Q: What does r2SCAN give for tetragonal Fe$_3$CoAl$_4$ (#123)?
A: The mean atomic volume is 12.2 A^3/atom.

Q: What does r2SCAN give for orthorhombic FeCoSi (#62)?
A: The calculated density is 7.17 g/cm3, the formation energy ΔE$_{cp}$ relative to the most competing phases is 130 meV/atom, the cohesive energy of the solid is 4.94 eV per atom and the total density of states (TDOS) at E$_F$ is 0.63 per eV per atom.

Task: estimate the r2SCAN result for the triclinic La$_7$Mg$_5$Hf$_3$TaO$_{24}$(10$\bar{1}$) surface (#1).
Answer: surface energy σ 1.31 J/m^2

Task: estimate the r2SCAN+rVV10 result for trigonal MgGe$_8$Te$_2$ (#164).
Answer: shear modulus 33 GPa and Young's modulus (Y) 84 GPa

Task: estimate the r2SCAN result for the monoclinic Zr$_4$CuAl$_7$(10$\bar{2}$) surface (#10).
Answer: surface energy σ 1.89 J/m^2

Task: estimate the r2SCAN result for cubic Sc$_9$Co$_3$Sn$_4$ (#221).
Answer: calculated density 5.41 g/cm3, formation energy ΔE$_{cp}$ relative to the most competing phases 165 meV/atom, cohesive energy of the solid 4.40 eV per atom and total density of states (TDOS) at E$_F$ 0.37 per eV per atom

Q: What does r2SCAN+rVV10 give for monoclinic PbBi$_{14}$TcAs$_8$S$_{12}$ (#8)?
A: The mean atomic volume is 26.1 A^3/atom.

Q: What does a calculation of effective masses (r2SCAN on HSE06's structure, without spin-orbit coupling) give for hexagonal delafossite CuScO$_2$?
A: The absolute VBM offset between spin channels is 0.00 eV.

Task: estimate the r2SCANh result for orthorhombic Bi$_4$O$_7$ (#63).
Answer: total magnetic moment per atom 0.00 μB per atom

Task: estimate the r2SCAN result for tetragonal Li$_4$Ho$_5$Ni$_4$Ge$_6$ (#127).
Answer: shear modulus 40 GPa and Young's modulus (Y) 105 GPa

When MgTe (P63mc) is measured, the formation enthalpy is -209.2 kJ/mol (wurtzite, 298 K).
Q: What does r2SCAN+rVV10 give for wurtzite MgTe?
A: The ΔE$_f$ is -1.03 eV per atom.

Task: estimate the r2SCAN+U result for rhombohedral PbNi$_2$SnO$_6$ (#146).
Answer: K$_0$ 172 GPa

Experiment gives TlGaSe2 (monoclinic, C2/c) a band gap of 1.95 eV (indirect).
Task: estimate the DD-r2SCANH with spin-orbit coupling result for TlGaSe2 (I4/mcm).
Answer: calculated band gap E$_g$ 1.14 eV

Q: What does HSE06 give for monoclinic KYHfTiO$_6$ (#14)?
A: The calculated band gap E$_g$ is 4.58 eV.

Task: estimate the r2SCAN result for HfZr2CTe (Cmcm).
Answer: K$_0$ 131 GPa

Task: estimate the r2SCAN result for orthorhombic Sr$_2$Ca$_3$Cr$_2$O$_7$ (#71).
Answer: ΔE$_f$ -2.77 eV per atom

Q: What does r2SCAN give for BeGa2O4 (Fd-3m)?
A: The shear modulus is 128 GPa and the Young's modulus (Y) is 319 GPa.

When SrSiN2 (P21/c) is measured, the optical gap is 4.2 eV (roughly, at an unstated temperature).
Task: estimate the HSE06 result for monoclinic SrSiN$_2$ (#14).
Answer: calculated smallest direct gap 4.21 eV

Q: What does r2SCAN give for tetragonal Sr$_2$ZnAsN (#123)?
A: The K$_0$ is 64 GPa.

Q: What does HSE06 give for monoclinic MgRuGa$_2$ (#14)?
A: The calculated band gap E$_g$ is 0.00 eV.

Task: estimate the r2SCAN+rVV10 result for the monoclinic BaMo$_2$O$_5$F$_4$(001) surface (#4).
Answer: VBM depth below vacuum (semi-local functional) 8.46 eV and electron affinity (semilocal DFT) 5.75 eV

Task: estimate the r2SCAN result for cubic ScHfFe$_4$ (#216).
Answer: average vacancy-set energy 3.27 eV

Task: estimate the the RPA on two polymorphs (on r2SCAN's orbitals) result for SnS (P213).
Answer: random-phase approximation (RPA) energy referenced to the alternative crystal structure 52 meV/atom

Task: estimate the r2SCAN result for tetragonal ThCr$_2$Si$_2$ (#139).
Answer: K$_0$ 116 GPa